Simulation summary

Within TASK, Al₇P₆Sb in No. 8 (under 2 GPa pressure) is found to have a hole effective mass (harmonic mean over directions) of 0.360 m_e.

Within PET-OMAD-S (machine-learned potential), In2AlSbAs2 in P-3m1 is found to have a bulk modulus B of 64 GPa.

Within HSE06 hybrid DFT, MoCr₄Zn in No. 216 is found to have a bulk modulus B of 248 GPa.

Within r2SCAN meta-GGA, ordered Cd₀.₂₅Hg₀.₇₅S in No. 160 (uniaxial [11-20] strain of -2.4%) is found to have a strain energy E_s of 2.101 meV/atom and an applied uniaxial stress (σ > 0 for tension) of -1.050 GPa.

CaLaIrZn in No. 38 was studied in DFT (PBEsol), where its average volume per atom equals 23.7 Å3/atom.

Within HSE06 hybrid DFT, ilmenite-type zinc metatitanate (+3% biaxial strain parallel to (0001)) is found to have a strain along the (0001) plane normal of -2.224 %.

MgTi₂C in No. 166 was studied in SevenNet-0 (machine-learned potential), where its lowest zone-centre optic mode frequency (negative when imaginary) equals 100.5 cm⁻¹.

CsSbTe2 in R3m was studied in vdW-DF2, where its formation enthalpy equals -0.64 eV per atom.

Within WC, anatase titanium dioxide in No. 141 is found to have an average volume per atom of 11.4 Å3/atom. Experimentally, it has a volume of 12.01 Å³/atom (diffraction).

Within DFT (PBEsol), BaSrCd4O6 in C2/m is found to have a conduction-band effective mass of 0.22 m_e.

Within rev-vdW-DF2, InSiTe₃ in No. 12 is found to have a formation enthalpy of -0.18 eV per atom.

InCuS₂ in No. 166 was studied in MACE-MPA-0+D3(BJ) (machine-learned potential), where its C44 equals 2.87 GPa and its Poisson's ratio (Voigt–Reuss–Hill average) equals 0.411.

Within DFT (PBEsol), PbHg₃Te₄ in No. 38 (Imm2 ordering) (remark: doubtful: a label or description may not fit the structure that was computed) is found to have a formation enthalpy of -0.09 eV per atom.

LiZrPd₂ in No. 194 was studied in HSE06 hybrid DFT, where its computed electronic band gap equals 0.00 eV.

Within MS-PBEl, B2 VRu in No. 221 is found to have a near-Fermi-level density of states (DOS, window half-width ≈ 0.2 eV) of 1.589 states/eV per atom and a mean magnitude of the group velocity on the Fermi surface of 3.190 10⁵ m/s.

Y₃GeC in No. 221 (using the Y₃SnC cell parameters) was studied in TM, where its near-Fermi-level density of states (DOS, window half-width ≈ 0.2 eV) equals 0.466 states/eV per atom.

Ti3V3MoMn in R-3 was studied in MACE-MPA-0 (machine-learned potential), where its lowest zone-centre optic mode frequency (negative when imaginary) equals 99.95 cm⁻¹.

Within DFT (PBEsol), Hf₄C₃ in No. 166 is found to have a C33 of 348.4 GPa, a C44 of 68.86 GPa, a Poisson's ratio (Voigt–Reuss–Hill average) of 0.250, a longitudinal wave speed c_L in a polycrystal of 5.099 km s⁻¹, a transverse wave speed c_T in a polycrystalline solid of 2.945 km s⁻¹ and a Debye temperature from elastic constants of 404.9 K.

Within PBEsol+DMFT, TiMnIrRu in No. 129 is found to have a maximum long-time d-shell magnetic moment in the paramagnetic phase of 3.768 μB and a largest instantaneous d-electron local moment of 3.903 μB.

Within v2-sregTM, ordered Si₀.₃₇₅Ge₀.₆₂₅ in No. 160 (+1.5% biaxial strain parallel to (0001)) is found to have a computed electronic band gap of 0.47 eV.

Y₂NiPtGa₄Al₈ in No. 139 was studied in r2SCAN meta-GGA (remark: doubtful), where its near-Fermi-level density of states (DOS, window half-width ≈ 0.4 eV) equals 0.215 states/eV per atom.

Within AM05, V₄Pt in No. 69 (under 12 GPa pressure) is found to have an average volume per atom of 12.8 Å3/atom.

Within HSE06 hybrid DFT, Li₂BaSiO₄ (lithium barium orthosilicate) in No. 121 (under biaxial strain of +2% in the (100) plane, other dimensions fixed) is found to have a conduction-band effective mass of 0.50 m_e.

Within HSE06 hybrid DFT, Ir₇Mn₂ in No. 162 (remark: not the ground state) is found to have a near-Fermi-level density of states (DOS, window half-width ≈ 0.2 eV) of 0.501 states/eV per atom, a spin polarisation in the vicinity of the Fermi level of 44.73 % and a maximum site-projected spin moment of 4.159 μB.